{"formula": "YNi4Cu8", "sg": "C2/m, monoclinic", "case": "neutral hydrogen in an interstitial position (H_i), 26-atom cell, from the pure elements", "xc": "r2SCAN", "E_f [eV]": 0.10}
{"formula": "K3ScH4F2", "sg": "P-1, triclinic", "xc": "PBEsol", "electron effective mass [mₑ]": 1.32}
{"formula": "chromium diarsenide", "sg": "Cmc2_1, orthorhombic", "xc": "PBEsol", "volume per atom [Å³/atom]": 14.9}
{"formula": "beta-tungsten diphosphide", "case": "zinc-on-tungsten substitution (Zn_W), 1 in 12", "xc": "vdW-DF-cx", "remark": "doubtful: it includes the strain energy of another functional's geometry", "energy of substitution [eV]": 2.69}
{"formula": "Bi2S2Se", "sg": "Immm, orthorhombic", "xc": "PBEsol", "remark": "doubtful", "electron effective mass [mₑ]": 0.16}
{"formula": "ilmenite-type zinc metasilicate", "sg": "R-3, rhombohedral", "case": "cobalt-on-silicon substitution (Co_Si), 1 in 14", "xc": "r²SCAN+rVV10", "remark": "doubtful: the run may have ended in a false, metastable or unconverged electronic or spin state", "total magnetization of the cell [Bohr magnetons]": 5, "maximum atom-resolved spin moment [Bohr magnetons]": 3.193}
{"formula": "vanadyl molybdate", "sg": "P4/n, tetragonal", "measured": "ordered moment 0.41 μB (for V, 2 K, neutron powder diffraction)", "xc": "BEEF-vdW", "remark": "doubtful", "maximum atom-resolved spin moment [Bohr magnetons]": 0.907}
{"formula": "6R-tantalum diselenide", "case": "rhenium-on-tantalum substitution (Re_Ta) (site 2 of 2), 1 in 8", "xc": "rVV10", "DOS near E_F (about ±0.4 eV) [states/eV per atom]": 0.407}